Simulation summary

Ru3Cu in P-6m2 / DFT (PBEsol) / lattice parameter a 2.673 Å / c 8.431 Å / D_calc 11.67 g/cm3 / ⟨d_NN⟩ 2.598 Å
Zn₂CaSb₂ in #164, -0.5% biaxial strain in the (0001) plane / DFT (r2SCAN) / lattice parameter a 4.419 Å / c 7.486 Å / D_calc 5.436 g/cm3 / ⟨d_NN⟩ 2.785 Å / min. Zn–1NN distance 2.681 Å / distance from Zn to its farthest first-shell neighbor 2.786 Å; vs expt.: unstrained Zn2CaSb2 (trigonal CaAl2Si2 type, P-3m1): a = 4.434, c = 7.449 Å (173 K, single crystal x-ray diffraction)
ruthenia (RuO₂) in #136, at 3 GPa / DFT (PBE) / V/N 10.5 Å³ per atom; vs expt.: RuO2 (P42/mnm) at ambient pressure: volume 10.45 Å³/atom (diffraction)
gamma-titanium monoaluminide in #123 / DFT (r2SCAN) / basal-plane ρλ 8.542 10⁻¹⁶ Ω m² / (ρλ)_c 10.66 10⁻¹⁶ Ω m²
ZrVC₂ in #166 / SevenNet-0 (machine-learned potential) / formation energy from the elements -0.59 eV per atom
C15 Ir₂Y / DFT (PBEsol) / N(E) within ~0.2 eV of E_F 0.606 states/eV per atom / direction-averaged Drude plasma frequency 2.474 eV / bulk resistivity × MFP, directional mean 24.93 10⁻¹⁶ Ω m²
indium mononitride (InN), at 4.5 GPa / DFT (PBEsol) / dilatation ΔV/V -3.029 %
hexagonal niobium diboride / DFT (PBE) / V/N 9.3 Å³ per atom
CsAu in Pm-3m, -3.6% uniaxial strain along [001] / DFT (PBEsol) / D_calc 7.657 g/cm3 / ⟨d_NN⟩ 3.597 Å / min. Au–1NN distance 3.597 Å / distance from Au to its farthest first-shell neighbor 3.597 Å / mean transverse strain ε_trans 1.214 %; vs expt.: unstrained CsAu (CsCl type, Pm-3m): density 7.065 g/cm³
lanthanum scandium oxide (LaScO₃) in #187 / DFT (PBEsol) (remark: without LO-TO splitting) / highest phonon wavenumber at q = 0 (without LO–TO splitting) 648 cm^-1
OsTi in #221, on the lattice of HfOs / DFT (PBEsol) / electron-phonon coupling constant λ 0.107 / mean free path of electrons at 300 K 39.00 nm
NaCl-type strontium monosulfide / DFT (r2SCAN) / V/N 27.7 Å³ per atom; vs expt.: volume 27.14 Å³/atom (diffraction)
B1 sodium iodide, at 1.5 GPa / DFT (PBEsol) / CBM effective mass 0.25 m_0
KO₃Br in #160, +2.4% biaxial strain in the (0001) plane / DFT (PBEsol) (remark: without LO-TO splitting) / highest phonon wavenumber at q = 0 (without LO–TO splitting) 769 cm^-1
CdAg in Pm-3m / PET-OMAD-S (machine-learned potential) (remark: without LO-TO splitting) / highest phonon wavenumber at q = 0 (without LO–TO splitting) 138 cm^-1
Ti₂CS in #194, at 5 GPa / DFT-LDA / N(E) within ~0.2 eV of E_F 0.234 states/eV per atom
AlBP2 in P3m1, +3% uniaxial strain along [1-100] / DFT (PBE) / calculated E_g 0.39 eV
L12 SnPt₃ in #221, at 9 GPa / PET-OMAD-S (machine-learned potential) / K_0 252 GPa
α-GeTe in R3m / DFT (PBEsol) / hole effective mass (harmonic mean over directions) 0.127 m_0; vs expt.: hole mass 0.3 m_e (2e+20 carriers per cm³, density-of-states)
Al₃Co in #123 / DFT (PBEsol) / V/N 13.9 Å³ per atom
rock-salt cadmium(II) telluride / DFT (PBEsol) / N(E) within ~0.2 eV of E_F 0.441 states/eV per atom / mean Fermi velocity ⟨v_F⟩ 6.047 10⁵ m/s / E − E_WZ 111.2 meV per atom
WRuN in R3m / DFT (PBEsol) (remark: doubtful: the cell is unstable against strain in DFT) / elastic stiffness constant C11 528.6 GPa / elastic stiffness constant C12 207.6 GPa / elastic stiffness constant C13 227.5 GPa / elastic stiffness constant C33 573.3 GPa / elastic stiffness constant C44 -22.33 GPa
hcp scandium in #194 / DFT (PBEsol) / K_0 58 GPa; vs expt.: bulk modulus 56.6 GPa (hexagonal)
Nb₂TaTi in #99, on the lattice of TiTaW2 / DFT (PBEsol) / N(E) within ~0.2 eV of E_F 1.516 states/eV per atom / mean Fermi velocity ⟨v_F⟩ 4.118 10⁵ m/s / direction-averaged Drude plasma frequency 7.440 eV / ħω_p,ab 7.770 eV / Drude plasma energy ħω_p along the c axis 6.732 eV / bulk resistivity × MFP, directional mean 4.535 10⁻¹⁶ Ω m²